With HSE06@PBE, we obtain for a (100) slab of AlGa2P3 (I-4m2) (t_film = 3.9 Å) a calculated VBM–CBM gap of 2.8 eV. Calculations on rock-salt NaBr with PBE yield a calculated VBM–CBM gap of 4.1 eV. Measurements on it find a band gap of 7.1 eV. Calculations on a two-dimensional structure of BiSbSe3 (R3m) (2 layers thick) with HSEsol yield a calculated VBM–CBM gap of 0.6 eV. Calculations on a (11-20) slab of GaSe (P63/mmc) (t_film = 9.6 Å) with PBE yield a calculated VBM–CBM gap of 0.0 eV. In the lab, bulk GaSe (layered) shows a band gap of 2.05 eV (300 K, direct). Calculations on 2H-WSe2 with rev-vdW-DF2 yield a calculated VBM–CBM gap of 1.0 eV. In experiments on it, the band gap is 1.2 eV (layer-type). Calculations on a (010) slab of Sn8AuNi (C222) (t_film = 22.8 Å) with r2SCAN yield a calculated VBM–CBM gap of 0.0 eV. With rev-vdW-DF2, we obtain for a two-dimensional structure of tellurobismuthite (Bi2Te3) (2 layers thick) a calculated VBM–CBM gap of 0.5 eV. Measurements on Bi2Te3 (R-3m) find a band gap of 0.1 eV (film, 2 layers, Scanning tunnelling spectroscopy). Calculations on a (010) slab of NiZr2P (P21/m) (t_film = 7.3 Å) with PBE yield a calculated VBM–CBM gap of 0.0 eV. Calculations on a (100) slab of Mn2CaGe2 (I4/mmm) (t_film = 5.9 Å) with LDA yield a calculated VBM–CBM gap of 0.0 eV. Calculations on a (100) slab of CuLaSbO (P4/nmm) (t_film = 4.1 Å) with PBE yield a calculated VBM–CBM gap of 0.0 eV. Calculations on a two-dimensional structure of ZnPtO2 (P4/nmm) (3 layers thick) with LAK yield a calculated VBM–CBM gap of 1.2 eV. Calculations on a (10-11) slab of Al (R-3m) (t_film = 17.5 Å) with WC yield a calculated VBM–CBM gap of 0.0 eV. When bulk Al (phase not stated) is measured, the band gap is 0 eV (a metal, no gap).